First-principles data

crystal & symmetry & system & functional & remark & result & experiment \\
\hline
rock-salt magnesium monosulfide & No. 225 & - & HSE06 hybrid DFT & - & calculated Eg^dir 4.85 eV & - \\
BiMn2O5 & No. 55 & - & PBE+U & - & c33 242 GPa; c44 67.1 GPa; c66 60.7 GPa & - \\
Li2B4O7 & I41cd & - & rev-vdW-DF2 & - & calculated E_gap 5.91 eV & optical gap = 7.3 eV (absorption edge) \\
KTP-type RTP & - & - & optB88-vdW & - & V/N 14.1 A^3/atom & volume = 13.91 Å³/atom (293 K, diffraction) \\
silver indium ditelluride & No. 122 & - & RPBE & - & formation enthalpy -0.33 eV per atom & formation enthalpy = -123 kJ/mol, or -0.3187 eV/atom \\
monoclinic WO3 & P21/c & - & PBE0 & - & calculated E_gap 3.43 eV & band gap = 2.7 eV (n-type) \\
Ba2BiFeS5 & No. 62 & - & HSE06 hybrid DFT & - & calculated Eg^dir 2.37 eV & band gap = 1.28 eV (orthorhombic Pnma, powder, UV-vis-NIR absorption) \\
Na2CdGe2Se6 & No. 9 & - & r2SCAN meta-GGA & - & formation enthalpy -0.73 eV per atom & - \\
cubic BaF2 & Fm-3m & - & revPBE+D3 & - & calculated Eg^dir 7.08 eV & smallest direct gap = 11.0 eV (fluorite, single crystal, Γ15-Γ1 interband transition, above exciton peak, reflection spectra) \\
LuAu2 & No. 139 & - & HSEsol & - & V/N 19.4 A^3/atom & - \\
Ba3Tb2P4S16 & Pbcn & - & PBE0 & - & formation enthalpy -1.35 eV per atom & - \\
Ce15B8N25 & No. 167 & - & B3LYP & - & a 14.533 Å; c 21.026 Å & a = 14.5, c = 21.155 Å (diffraction) \\
sigma-phase Ta2Al & - & - & DFT (PBEsol) & - & formation enthalpy -0.24 eV per atom & formation enthalpy = -34.2 kJ/mol (298 K, Knudsen effusion mass spectrometry) \\
rock-salt CsH & Fm-3m & - & AM05 & - & formation enthalpy -0.14 eV per atom & formation enthalpy = -54.2 kJ/mol (rock-salt, 298 K) \\
beta-silver monoiodide & No. 186 & - & PBE+D3 & - & V/N 34.4 A^3/atom & volume = 34.03 Å³/atom (diffraction) \\
rock-salt RbI & Fm-3m & - & revPBE+D3 & without LO-TO splitting & maximum zone-center phonon frequency (no LO-TO splitting) 74 1/cm & RbI (Fm-3m): highest zone-centre phonon = 76 cm⁻¹ (film, far-infrared transmission) \\
Ca5(BO3)3F & No. 8 & - & r2SCAN+rVV10 & - & a 8.098 Å; unit-cell parameter b 15.981 Å; c 3.519 Å; lattice angle β 100.75 ° & a = 8.129, b = 16.051, c = 3.539 Å (diffraction structure determination, on the paper's own axes) \\
monoclinic sodium metathioantimonite & - & - & r2SCAN0 & - & formation enthalpy -0.82 eV per atom & - \\
SiP2O7 & Pa-3 & - & r2SCAN+D4 & - & maximum phonon frequency at Γ with the non-analytical term correction 1368 1/cm & - \\
chalcopyrite copper indium ditelluride & - & - & HSEsol & - & V/N 29.4 A^3/atom & volume = 29.33 Å³/atom (diffraction) \\
LaPO4 & P21/c & on the r2SCAN structure & RPA & - & bulk modulus 126 GPa & bulk modulus = 117 GPa (polycrystal) \\
Rb2In2(Te4O10)(TeO3)2 & No. 2 & geometry: r2SCAN & HSE06 with spin-orbit coupling & - & calculated E_gap 4.29 eV & - \\
Eu9MgB20O41S2 & P63/m & - & PBE+D3 & - & V/N 10.2 A^3/atom & - \\
h-holmium manganite & - & - & PBE0 & - & formation enthalpy -2.91 eV per atom & - \\
L12 HfRh3 & - & - & SCAN & - & magnetic moment per atom 0.00 μB per atom & - \\
Ba2GdInSe5 & No. 36 & - & DFT-LDA & - & calculated E_gap 0.99 eV & band gap = 2.24 eV (diffuse reflectance) \\
ScSI & Pmmn & - & DFT (PBEsol) & - & V/N 29.4 A^3/atom & - \\
Hg3AsS4Br & No. 186 & - & vdW-DF-cx & - & a 7.471 Å; c 9.171 Å & a = 7.43, c = 9.364 Å (hexagonal) \\
lithium iodide & No. 225 & - & AM05 & - & bulk modulus 19 GPa & bulk modulus = 16.8 GPa (isothermal, static compression) \\
half-Heusler GdPdBi & - & - & RPBE & - & c33 109 GPa; c44 32.9 GPa; c66 32.9 GPa & - \\
AuTeI & No. 14 & - & AM05 & it relaxed far from the starting structure & a 11.647 Å; unit-cell parameter b 7.775 Å; c 7.299 Å; lattice angle β 92.51 ° & a = 7.313, b = 7.624, c = 7.255 Å (crystal structure determination, on the paper's own axes) \\
spinel zinc manganese oxide & - & - & HSEsol & the highest polar mode's & TO(Γ) frequency 640 1/cm & - \\